## 1T-manganese diselenide
vdW-DF-cx results
theoretical band gap: 0.00 eV

## ordered Cs0.5Rb0.5PbI3 (Pmn2_1)
HSE06 results
theoretical band gap: 3.14 eV

## AcCuTeO6 (P312)
HSE06 results
theoretical band gap: 2.63 eV

## CdSiPBi (I212121)
B3PW91 results
remark: doubtful: the run may have ended in a false, metastable or unconverged electronic or spin state
theoretical band gap: 0.15 eV

## Sn2GaLiO6 (R3)
PBEsol results
theoretical band gap: 2.13 eV

## hexagonal yttrium disilicide
MN15-L results
theoretical band gap: 0.00 eV
experimental value: YSi2 (phase not stated): band gap = 0 eV (metallic, no gap)

## Bi4Se3 (R-3m)
PBEsol results
theoretical band gap: 0.00 eV

## C54 TiGe2 (Fddd), -0.5% uniaxial strain along [001]
PBEsol results
theoretical band gap: 0.00 eV
experimental value: unstrained TiGe2 (Fddd): band gap = 0 eV (metallic, no gap)

## Al5Bi2AsSb2 (R3m)
HSE06 results
theoretical band gap: 0.56 eV

## Ga3Ba2Si (P6/mmm), under biaxial strain of -3% in the (11-20) plane
LDA results
theoretical band gap: 0.00 eV

## Bi3Ba2 (Immm), under biaxial strain of +2% in the (001) plane
HSE06 results
theoretical band gap: 0.00 eV
experimental value: unstrained Bi3Ba2 (Immm): band gap = 0 eV (a metal, no gap)

## GaLiC (F-43m)
MS2 results
theoretical band gap: 1.04 eV

## TiSiC2 (P63mc)
HSE06 results
theoretical band gap: 1.70 eV

## LaYCu2S4 (P-3m1), +1.5% biaxial strain in the (11-20) plane
M11 results
theoretical band gap: 7.61 eV

## LaSi2TaO8 (I-4)
r2SCAN+rVV10 results
theoretical band gap: 3.56 eV

## LiC2S2 (C2/m)
HSE06 results
theoretical band gap: 1.83 eV

## Ir2CoTa (I-4m2)
HSE12s results
theoretical band gap: 0.00 eV

## TeSe2 (R-3m), under biaxial strain of +1% in the (0001) plane
revM06 results
remark: doubtful
theoretical band gap: 1.32 eV

## HgI (mercury(I) iodide) (I4/mmm)
LDA results
theoretical band gap: 1.15 eV
experimental value: band gap = 2.37 eV (at 300 K, by optical absorption, on a single crystal)

## HgNa2S2 (I4/mmm), constrained to the Na2HgSe2 lattice
LDA results
theoretical band gap: 1.41 eV

## GaBAs2 (P-4m2), at 9 GPa
LDA results
theoretical band gap: 0.30 eV

## BiCaBaBr (R-3m)
DSH results
theoretical band gap: 2.82 eV

## Zn2AlSrSi2 (P-3m1)
HSE06 results
theoretical band gap: 0.00 eV

## tetragonal yttrium oxide fluoride, +4.5% shear deformation between [110] and [001]
CAM-B3LYP results
theoretical band gap: 9.66 eV
experimental value: unstrained YOF (R-3m): band gap = 7.2 eV (powder)

## MgCdHg4Te6 (P3m1)
PBEsol results
theoretical band gap: 0.00 eV

## Ga2IrLi (Fm-3m)
SG4 results
theoretical band gap: 0.00 eV
experimental value: band gap = 0 eV (a metal, no gap)

## Sr4GeS5 (I4), at 2 GPa
HSE06 results
theoretical band gap: 3.05 eV

## Cd2SnO4 (cadmium orthostannate) (C2/m)
r2SCANh results
theoretical band gap: 1.81 eV

## In2CuAsSe2 (I-4m2)
HISS results
theoretical band gap: 1.01 eV

## SO2 (sulfur(IV) oxide) (P2_12_12_1)
TPSSh results
theoretical band gap: 3.98 eV

## Ag3Au (Fmmm)
HSE06 results
theoretical band gap: 0.00 eV

## Ta2CuAl5 (P4/mmm), on the lattice of Mo2CuAl5
PBEsol results
theoretical band gap: 0.00 eV